Computed values

Formula, Symmetry, Functional, Remark, Result, experiment
CuSnTe2, "P2/m, #10", hybrid DFT (HSE06), -, calculated band gap including spin-orbit coupling 0.00 eV, -
Nd3MnAlS7, P63, hybrid DFT (HSE06), 4f levels left out, calculated energy gap 2.88 eV, -
Ca2Mg2CuP3, P63/mmc, DFT (r2SCAN), -, Cu 3d orbital occupancy per atom 9.8; band center ε_3d − E_VBM of occupied Cu states -3.10 eV; P 3p orbital occupancy per atom 4.9; band center ε_3p − E_VBM of occupied P states -2.90 eV, -
URh3B, "Pm-3m, #221", DFT (r2SCAN), -, net spin moment 0.43 μB/atom, -
LaGaAl2, "Amm2, #38", DFT (r2SCAN), -, density of states at the Fermi level 0.32 per eV per atom, -
Fe2MnGa, "I4/mmm, #139", DFT (r2SCAN), -, maximum integrated spin magnetization within an atomic sphere 3.50 μB, -
Zr3Zn3C, Fd-3m, DFT (r2SCAN), "metallic, and in good metals electrons carry most of the heat", electronic thermal conductivity LσT at 300 K (Wiedemann–Franz) 3.2 W m-1 K-1; B/G 1.60; vl 5.88 km/s; sound velocity vT (shear mode) 3.43 km/s; mean acoustic wave velocity 3.81 km/s; TD 449 K; minimum phonon thermal conductivity 1.1 W m-1 K-1, -
HfTi2Ni9, "P4/mmm, #123", DFT (r2SCAN), -, calculated energy gap 0.00 eV, -
RbH5P2O8 (rubidium pentahydrogen bis(phosphate)), "C2/c, #15", DFT (r2SCAN), -, m*_DOS (electrons) 0.52 m_e; conduction band effective density of states Nc at 300 K 9.3e+18 cm^-3; energy separation between the two lowest conduction bands 1.63 eV; hole eff. mass 25 m_e; hole DOS effective mass 25 m_e; effective DOS Nv (T = 300 K) 3.2e+21 cm^-3, -
PdTe2 (palladium ditelluride), "Cmc21, #36", hybrid DFT (HSE06), -, calculated band gap including spin-orbit coupling 0.00 eV, "PdTe2 (P-3m1): band gap = 0 eV (a metal, no gap)"
AuGaSi, "C2/m, #12", DFT (r2SCAN), -, Si 3p orbital occupancy per atom 2.8; centroid of the occupied Si 3p PDOS (EF = 0) -4.23 eV, -
LaCoAl, "C2/m, #12", DFT (r2SCAN), -, real part of the relative permittivity at 633 nm 4.3; absorptive part ε2 of the complex permittivity for 633 nm light 19, -
Sc3PdAuIn3, "P-6, #174", DFT (r2SCAN), -, volume-normalized absorption cross section of a small nanosphere in water (400–700 nm) 18 μm²/μm³; volume-normalized absorption cross section of a small nanosphere in water (700–1350 nm) 4.6 μm²/μm³, -
NbCoRuAl, F-43m, DFT (r2SCAN), -, volume-normalized absorption cross section of a small nanosphere in water (400–700 nm) 6.0 μm²/μm³; volume-normalized absorption cross section of a small nanosphere in water (700–1350 nm) 3.3 μm²/μm³, -
AgMgGaSe3, "Cm, #8", r²SCAN+rVV10, -, band center ε_4p − E_VBM of occupied Se states -3.03 eV, -
Ti2TaNi9, "P4/mmm, #123", DFT (r2SCAN), -, ΔHf -0.35 eV per atom, -
Ba2Ag3Al4Ge, P-4m2, DFT (r2SCAN), -, free-carrier plasma energy without interband screening 3.97 eV; smallest principal value of unscreened ħω_p 2.47 eV; lowest-energy plasmon 11.19 eV; plasmonic FOM (−Re ε/Im ε) at 633 nm 0.55; solar energy absorption of an opaque layer 37 %; VLT (10 nm film) 32 %, -
Sc2ZrGa9, "P4/mmm, #123", DFT (r2SCAN), "metallic, and in good metals electrons carry most of the heat", B/G 2.55; vl 4.55 km/s; sound velocity vT (shear mode) 2.31 km/s; mean acoustic wave velocity 2.59 km/s; TD 300 K; minimum phonon thermal conductivity 0.77 W m-1 K-1, -
Ba3Ge6O12N2, "P-3, #147", DFT (r2SCAN), -, mh (∥ ab) 4.8 m_e; hole effective mass along c 2.5 m_e, -
Y3Mg3AuAl2, "P-62m, #189", DFT (r2SCAN), -, Y 4d orbital occupancy per atom 2.2; centroid of the occupied Y 4d PDOS (EF = 0) -1.47 eV; Au 5d orbital occupancy per atom 9.7; centroid of the occupied Au 5d PDOS (EF = 0) -4.96 eV; Al 3p orbital occupancy per atom 2.9; centroid of the occupied Al 3p PDOS (EF = 0) -1.46 eV, -
ZnGaSn2, "P4/mmm, #123", DFT (r2SCAN), -, 450 nm reflectance 89 %; 550 nm reflectance 87 %; 633 nm reflectance 89 %; 650 nm reflectance 89 %, -
Cu2NpI6, "C2/m, #12", r²SCAN+U+rVV10, -, Np spin moment magnitude (with SOC) 3.31 μB; net spin magnetisation including spin-orbit coupling 3.16 μB per formula unit, -
SnGeSb2, R-3m, hybrid DFT (HSE06), -, calculated band gap including spin-orbit coupling 0.00 eV, -
Li2CaCeS4, "P2/m, #10", DFT (r2SCAN), -, Ca-site Vzz 0.82 ×10²¹ V/m²; EFG asymmetry parameter η at the Ca site 0.18; absolute value of eQV_zz/h at the calcium nucleus 0.814 MHz; highest Ca NQR frequency 0.174 MHz; Ce-site Vzz -7.49 ×10²¹ V/m²; EFG asymmetry parameter η at the Ce site 0.89, -